Simulation summary

spinel MnCr2S4 (Fd-3m); rev-vdW-DF2; net magnetic moment μ 0.1 μB per atom [expt.: net moment 0.176 μB/atom (roughly, in a non-collinear structure of the Yafet–Kittel type, at 1.8 K, by SQUID magnetometry, on a single crystal)]